DFT results

KCu3MnS4 (No. 215) was studied in optB86b-vdW, where its atomic volume equals 20.9 A^3/atom.
YInGa2N4 (No. 82) was studied in SCAN, where its atomic volume equals 13.9 A^3/atom.
Within PBEsol, Ga2AlAs2Sb (No. 156) is found to have an atomic volume of 24.7 A^3/atom.
Within PBE, In2NP (P3m1) is found to have an atomic volume of 21.0 A^3/atom.
Within SevenNet-0 (machine-learned potential), Ta2Nb2MoRuN6 (No. 174) is found to have an atomic volume of 11.4 A^3/atom.
Within PBEsol, LaIr3 (No. 166) is found to have an atomic volume of 18.1 A^3/atom.
ordered Ge0.5Si0.5O2 (No. 4) (+1.6% uniaxial strain along [001]) was studied in PBEsol, where its atomic volume equals 15.0 A^3/atom.
Within PBE, VO2 (Fm-3m) (at 3 GPa) is found to have an atomic volume of 8.8 A^3/atom. Experiment gives VO2 (P21/c) at ambient pressure a volume of 9.84 Å³/atom (diffraction).
PbSnAs2 (No. 160) was studied in r2SCAN+rVV10, where its atomic volume equals 33.5 A^3/atom.
Cs2SnBrI5 (No. 107) (+1.2% biaxial strain in the (001) plane) was studied in PBEsol, where its atomic volume equals 42.4 A^3/atom.
Within non-SCC DFTB (tight binding), low quartz (SiO2) (-2.4% uniaxial strain along [0001]) is found to have an atomic volume of 12.0 A^3/atom. In the lab, unstrained SiO2 (P3121) shows a volume of 12.56 Å³/atom (diffraction).
Mo3Pt (No. 221) was studied in PBEsol, where its atomic volume equals 15.1 A^3/atom. Experimentally, Mo3Pt (Pm-3n) has a volume of 15.50 Å³/atom (diffraction).
austenite (Fe) was studied in PBE (remark: not the ground state), where its atomic volume equals 10.5 A^3/atom. In the lab, Fe (Fm-3m) shows a volume of 11.89 Å³/atom (diffraction).
Within PBEsol, ordered Ge0.25Si0.75O2 (No. 81) (+1% uniaxial strain along [100]) is found to have an atomic volume of 15.5 A^3/atom.
In2Ge2O7 (Fd-3m) was studied in PBE, where its atomic volume equals 10.9 A^3/atom. As measured, In2Ge2O7 (C2/m) has a volume of 12.73 Å³/atom (300 K, diffraction).
ScAl5N6 (R3) (+3% biaxial strain in the (11-20) plane) was studied in LDA, where its atomic volume equals 11.2 A^3/atom.
Within PBE, DyNi9Au2 (No. 194) is found to have an atomic volume of 13.2 A^3/atom.
IrRhPt6 (No. 187) (-3.6% biaxial strain in the (0001) plane) was studied in r2SCAN, where its atomic volume equals 14.5 A^3/atom.
Ru (No. 225) was studied in r2SCAN, where its atomic volume equals 13.6 A^3/atom. In experiments on Ru (P63/mmc), the volume is 13.55 Å³/atom (diffraction).
Li4TaBiNb2O12 (No. 146) (+3% uniaxial strain along [0001]) was studied in PBEsol, where its atomic volume equals 10.9 A^3/atom.
Within PBEsol, Zr2MoN3 (No. 164) (-2.4% uniaxial strain along [0001]) is found to have an atomic volume of 11.0 A^3/atom.
Within MACE-MPA-0 (machine-learned potential), Na2CdSn (No. 194) is found to have an atomic volume of 27.6 A^3/atom. As measured, it has a volume of 27.25 Å³/atom (diffraction).
Within SevenNet-0 (machine-learned potential), PbSnO2S (No. 123) is found to have an atomic volume of 17.4 A^3/atom.
Cd3HgS3Se (No. 6) was studied in SevenNet-l3i5 (machine-learned potential), where its atomic volume equals 27.4 A^3/atom.